Calculated properties

| Formula | Symmetry | System | Method | Remark | Result | experiment |
|---|---|---|---|---|---|---|
| RbOs2O6 | Fd-3m | - | PBE+D3 | - | spin moment per Os atom 0.00 μB | - |
| cubic lutetia | - | - | PET-OMat, Reuss's bound at 300 K, on a structure that the potential relaxed and DFT didn't | - | B0 149 GPa | bulk modulus 138.96 GPa (Mn2O3 type, polycrystal, 293 K, isothermal, 96% dense, resonance) |
| Cs2ZnSn3Se8 | P212121 | - | GGA-PBE | it relaxed far from the starting structure | theoretical Eg^dir 1.27 eV | band gap 2.12 eV (orthorhombic) |
| BeTe | F-43m | - | AM05 | - | heat of formation -0.32 eV/atom | - |
| calcite-type FeBO3 | R-3c | - | revPBE+D3 | D3 may have made this false; in its own antiferromagnetic order | net magnetic moment μ 0.00 μ_B/atom | - |
| KAsSe2 | Cc | - | r²SCANh | - | heat of formation -0.74 eV/atom | - |
| monoclinic KClO3 | P21/m | - | HSE06 hybrid DFT | - | cell length a 4.683 Å; b-axis lattice constant 5.674 Å; c 7.261 Å; angle β between lattice vectors a and c 109.85 ° | a = 4.657, b = 5.591, c = 7.099 Å (single crystal, single-crystal X-ray diffraction, on the paper's own axes) |
| scacchite (manganese chloride) | R-3m | - | rev-vdW-DF2 | - | cell length a 3.654 Å; c 17.501 Å | a = 3.686 Å (CdCl2 type) |
| CsSmGeSe4 | P212121 | - | PBE+D3 | - | heat of formation -1.17 eV/atom | - |
| defect chalcopyrite HgGa2Se4 | I-4 | - | PBE0 | - | theoretical Eg 2.48 eV | band gap 1.95 eV (300 K, unpolarized, optical absorption) |
| Fe2P-type Pd2Ge | - | - | B3LYP | - | cell length a 6.774 Å; c 3.586 Å | a = 6.67 Å (C22) |
| rock-salt TiC | Fm-3m | - | PET-MAD, Reuss's bound at 300 K, on a structure that the potential relaxed and DFT didn't | - | B0 239 GPa | bulk modulus 242.2 GPa (rock-salt) |
| rock-salt terbium mononitride | - | - | r²SCANh | 4f levels left out | theoretical Eg 0.84 eV | - |
| rock-salt thorium mononitride | - | - | r²SCAN-L | - | atomic volume 17.3 Å³/atom | volume 17.07 Å³/atom (diffraction) |
| mercury chromium sulfide | Fd-3m | - | HSEsol | - | net magnetic moment μ 0.86 μ_B/atom | saturation moment per atom 0.8571 μB (2 K, SQUID magnetometry) |
| rock-salt cobalt monoxide | - | - | vdW-DF2 | - | cell length a 4.358 Å | a = 4.249 Å (B1) |
| α-sodium trioxovanadate(V) | - | - | GGA-PBEsol | - | heat of formation -2.34 eV/atom | formation enthalpy -1145.8 kJ/mol, or -2.3751 eV/atom (298 K) |
| LiBaB9O15 | R-3c | - | r²SCANh | - | cell length a 10.996 Å; c 17.032 Å | a = 10.982, c = 17.067 Å (diffraction) |
| rock-salt cadmium(II) oxide | - | - | B3LYP | - | highest phonon frequency as q → 0 including the nonanalytic term 451 cm⁻¹; LO phonon frequency at Γ 451 cm⁻¹ | zone-centre LO phonon 527 cm⁻¹ (cubic) |
| BaSn5 | P6/mmm | - | DFT-LDA | - | longitudinal sound speed 3.16 km/s; shear wave velocity 1.64 km/s; Debye temperature θD 178 K | Debye temperature 182 K (roughly, from the low-temperature heat capacity, on a single crystal) |
| Rb2ZrF6 | P-3m1 | - | r²SCAN+D4 | - | cell length a 6.107 Å; c 4.748 Å | a = 6.16, c = 4.82 Å (diffraction) |
| rhombohedral cesium germanium triiodide | - | - | SCAN | - | theoretical Eg^dir 0.50 eV | band gap 1.63 eV |
| orthorhombic cadmium orthostannate | - | r2SCAN-optimized structure | evGW0 | - | theoretical Eg 2.30 eV | - |
| pyrite-type NiSe2 | Pa-3 | - | GGA-PBE | - | cell length a 5.940 Å | a = 5.96 Å (pyrite) |